First-principles data

Formula  Symmetry  System  Method  Remark  Result  experiment
LuNiF5  C2/c  -  GGA-PBEsol  -  highest spin moment of any atom 1.715 μ_B  -
KMnBiCl6  P312  in the ferromagnetic phase  HSEsol  -  highest spin moment of any atom 4.570 μ_B  -
Sr2RuAlO6  Fm-3m  (001) in-plane biaxial strain of -1%  r²SCAN  not the ground state  highest spin moment of any atom 1.959 μ_B; E_strained − E_unstrained 2.792 meV per atom; mean biaxial stress (tension positive) -3.697 GPa  -
RbMnSb  P4/nmm  -  r2SCAN+rVV10  -  highest spin moment of any atom 4.229 μ_B  ordered moment 4.22 μB (powder, for Mn, 9.9 K, neutron diffraction)